formula	theory	mean atomic volume [Å^3/atom]	experiment
cubic perovskite rubidium tantalate	r²SCAN+SOC	13.1	RbTaO3 (C2/m): volume = 16.53 Å³/atom (diffraction)